Computed values

| Formula | Space group | System | Method | Result | experimental value |
|---|---|---|---|---|---|
| monoclinic Ga4CaO7 | C2/c | +2.4% uniaxial strain along [100] | PBEsol | cell volume per atom 13.7 A^3/atom | unstrained Ga4CaO7 (C2/c): volume = 13.36 Å³/atom (diffraction) |
| tetragonal Zn5Se4Te | I4/mmm | - | r2SCAN | density 6.451 g cm⁻³; mean nearest-neighbour distance 2.608 Å; unit-cell parameter a 3.819 Å; c-axis length 27.19 Å; ⟨d⟩ from the Zn site to its 6 NNs 2.707 Å | - |
| trigonal ScNiTlF6 | P312 | - | PBEsol | cell volume per atom 16.6 A^3/atom | - |
| Pd9CuSn2 | P4/mmm | - | PET-OMat-S (machine-learned potential) | E_form -0.35 eV atom⁻¹ | - |